DFT results

Q: What does r2SCAN give for La4Ni2InB6 [No. 166]?
A: The shear modulus is 71 GPa and the Young's modulus is 168 GPa.

Task: estimate the r2SCAN result for the (20-23) surface plane of Sc2Fe3Si [No. 194].
Answer: surface energy 2.10 J/m²

Task: estimate the r²SCAN+rVV10 with HSE06 band edges result for MgPSe3/MoSeS bilayer (remark: this method failed a lab check: barrier for holes).
Answer: hole barrier from the lower sheet into the upper 0.316 eV

Q: What does r²SCAN+rVV10 give for a film of Pm-3m NdCd(100) on P-6m2 WC(10-10)?
A: The work of separation is 3.55 J/m², the shortest distance across is 2.33 Å and the contact potential is -2.60 eV.

Q: What does r²SCAN+rVV10 give for a film of Fd-3m YPt2(110) on Fm-3m Au(111)?
A: The work of separation is 2.62 J/m², the shortest distance across is 2.60 Å and the contact potential is -0.784 eV.

Q: What does r²SCAN+rVV10 give for a film of C2/c LuNbO4(010) on P21/c TaON(100)?
A: The work of separation is 2.26 J/m², the shortest distance across is 2.09 Å and the interface dipole is -0.904 eV.

Q: What does r²SCAN+rVV10 give for Ir(001) on Ga2O3(010) (β-gallia structure)?
A: The spacing is 1.53 Å.

Task: estimate the r²SCAN+rVV10 result for a film of Fd-3m LiGa(111) on P63/mmc MnAs(10-10).
Answer: work of separation 1.24 J/m², shortest distance across 2.52 Å and contact potential -1.70 eV

Task: estimate the r²SCAN+rVV10 result for Er6Pd2Al [No. 71].
Answer: work of adhesion to Mg(0001) by r2SCAN+rVV10 1.89 J/m² and wetting ratio with Mg(0001) by r2SCAN+rVV10 1.333

Task: estimate the r²SCAN+rVV10 with HSE06 band edges result for P-43m Cu3NbSe4(100) on Pnma SrHfO3(101).
Answer: valence offset (film less substrate) 1.14 eV and conduction offset (film less substrate) -2.45 eV

Q: What does r²SCAN+rVV10 with HSE06 band edges give for R-3m RbDyS2(10-11) covered by Pm-3m ScAl3(100), coincidence cell 3 (remark: this method failed a lab check: a barrier's change between two metals on one substrate; 4f levels left out)?
A: The electron barrier is 0.285 eV and the hole barrier is 2.85 eV.

Q: What does r²SCAN+rVV10 give for a film of Fm-3m NiSi2(110) on P6/mmm TaB2(10-11)?
A: The work of separation is 2.23 J/m², the shortest distance across is 2.09 Å and the contact potential is 0.148 eV.

Task: estimate the r²SCAN+rVV10 with HSE06 band edges result for CdCl2/In2Se3-tet bilayer (remark: this method failed a lab check: barrier for holes).
Answer: hole barrier from the lower sheet into the upper 3.43 eV

Task: estimate the HSE06 with spin–orbit coupling result for the ZnxCd1−xSe (x = 0.375)/Cd0.6875Mg0.3125S0.375Se0.625 interface on InP(001).
Answer: electron barrier from the first layer into the second 0.153 eV, hole barrier from the first layer into the second 0.376 eV, calculated first layer's gap 1.62 eV and calculated second layer's gap 2.15 eV

Task: estimate the r²SCAN+rVV10 with HSE06 band edges result for F-43m BeTe(110) covered by P4/mmm FePt(001) (remark: this method failed a lab check: a barrier's change between two metals on one substrate).
Answer: electron barrier 1.35 eV and hole barrier 1.03 eV

Task: estimate the r²SCAN+rVV10 with HSE06 band edges result for the P-4m2 HgCdTe2(001) [zincblende (100)]/P-3m1 CaMg2Bi2(10-11) heterojunction.
Answer: valence offset (film less substrate) -1.09 eV and conduction offset (film less substrate) -1.22 eV

Task: estimate the r2SCAN result for AgAlTe2 [No. 122].
Answer: calculated least direct gap 1.69 eV
In the lab, it shows a band gap of 2.3 eV.

Task: estimate the r²SCAN+rVV10 result for a film of P63/mmc Cr2AlC(0001) on P212121 BaSiO3(001).
Answer: shortest distance across 2.14 Å and interface dipole 3.53 eV

Q: What does r²SCAN+rVV10 give for F-43m BAs(110) on Pnma CaZrO3(001)?
A: The work of separation is 1.79 J/m², the shortest distance across is 1.44 Å and the interface dipole is 2.62 eV.

Q: What does r2SCAN give for Zr3Sn on amorphous HfSiO4 (remark: a learned potential made the glass)?
A: The work function of the parted electrode is 3.54 eV and the unrelaxed work of separation is 1.75 J/m².

Q: What does r²SCAN+rVV10 with HSE06 band edges give for Fm-3m BaS(100) covered by P63/mmc Mo2GaC(10-10) (remark: this method failed a lab check: a barrier's change between two metals on one substrate)?
A: The electron barrier is 0.792 eV and the hole barrier is 2.27 eV.

Q: What does r²SCAN+rVV10 give for Im-3m W(100) on Cmcm InBr(010)?
A: The shortest distance across is 2.73 Å and the interface dipole is 1.43 eV.

Q: What does r²SCAN+rVV10 give for a film of R-3m NaRhO2(0001) on P63mc AlN(0001)A?
A: The work of separation is 1.80 J/m², the shortest distance across is 2.02 Å and the interface dipole is -2.53 eV.

Q: What does r²SCAN+rVV10 with HSE06 band edges give for F-43m AlP(110) on Fd-3m Ge(100), fit 4?
A: The valence offset (film less substrate) is -1.66 eV and the conduction offset (film less substrate) is -0.0664 eV.